Simulation summary

Ge (Ia-3)
functional: Tersoff (force field)
bulk modulus: 72 GPa
experimental value: Ge (diamond, Fd-3m): bulk modulus 75.2 GPa (300 K)

Hf2YKO6 (P4/mmm)
functional: MACE-MPA-0 (machine-learned potential)
remark: without LO-TO splitting
maximum zone-center phonon frequency (no LO-TO splitting): 813 cm⁻¹

TaPb2ScO6 (Amm2)
functional: TPSS
hole effective mass (harmonic mean over directions): 0.582 m0

Al2ScInO6 (I-42m)
functional: MACE-MPA-0 (machine-learned potential)
lowest zone-center optical phonon frequency (negative if imaginary): -291.8 cm⁻¹

PtRu (R-3m), +0.5% isotropic strain within the (0001) plane
functional: PET-MAD-S 1.6 (machine-learned potential)
lowest zone-center optical phonon frequency (negative if imaginary): 120.8 cm⁻¹

AgScS2 (R3m)
functional: DFT (r2SCAN)
lowest zone-center optical phonon frequency (negative if imaginary): 37.53 cm⁻¹

2H-WSe2 (P6_3/mmc), uniaxially strained by -3.6% along [0001], zero transverse strain
functional: GFN1-xTB (tight binding)
lowest zone-center optical phonon frequency (negative if imaginary): 32.44 cm⁻¹

SnSi7 (Cm)
functional: hybrid DFT (HSE06)
remark: doubtful: the step to a band edge, which was taken from another method's bands, may not hold here
calculated energy gap: 0.9 eV

B1 GaN
functional: PW91
electron effective mass: 0.22 m0
experimental value: GaN (P63mc): electron mass 0.22 m_e (300 K, experimental literature value)

In4P2AsSb (I-42m)
functional: DFT (PBE)
E_f: -0.2 eV atom⁻¹

CoFe2O4 (Fd-3m)
functional: LAK
remark: doubtful: the cell isn't fully relaxed
density of electronic states g(E) within roughly 0.4 eV on either side of the Fermi level: 0.785 states/eV per atom
DOS spin polarization near EF: -99.95 %
largest local magnetic moment (spin contribution): 4.104 μB

WTaS4, sheet
functional: DFT (PBEsol)
remark: doubtful: it includes the strain energy of another functional's geometry
E_f: -1.0 eV atom⁻¹

Tl2ClBr (P4/mmm)
functional: DFT (LDA)
lowest zone-center optical phonon frequency (negative if imaginary): 22.38 cm⁻¹

laitakarite (Bi4Se3)
functional: optB88-vdW
atomic volume: 32 Å³ per atom
experimental value: volume 30.08 Å³/atom (diffraction)

Ruddlesden-Popper SnBa2O4, -3.6% (001) biaxial strain, out-of-plane dimension fixed
functional: PBE0@PBE
calculated energy gap: 5.4 eV

SnZrF6, sheet, +0.5% biaxial strain in its plane
functional: HSE06@PBE
calculated energy gap: 6.5 eV